DFT results

PtAgCu2 in I-4m2 by DFT-PBEsol → volume 13.7 Å³/atom
TaIrNiAl in #99 by DFT-PBEsol → volume 13.7 Å³/atom
ordered Sn0.25Si0.75 in #115, biaxial ε∥ = +1.5%, (001) plane by DFT-PBE → volume 24.3 Å³/atom
α-B in R-3m, -1.6% biaxial strain in the (10-10) plane by DFT-PBEsol → volume 7.0 Å³/atom; vs lab value: unstrained B (R-3m): volume 7.32 Å³/atom (diffraction)
TaMo in Pm-3m by optB88-vdW → volume 16.8 Å³/atom
rhombohedral tetraaluminium tricarbide, under 10 GPa by DFT-PBEsol → volume 10.9 Å³/atom; vs lab value: Al4C3 (R-3m) at ambient pressure: volume 11.42 Å³/atom (diffraction)
TaVC2 in #164 by DFT-r2SCAN → volume 10.6 Å³/atom
Ti3VCN3 in P4mm by DFT-r2SCAN → volume 9.4 Å³/atom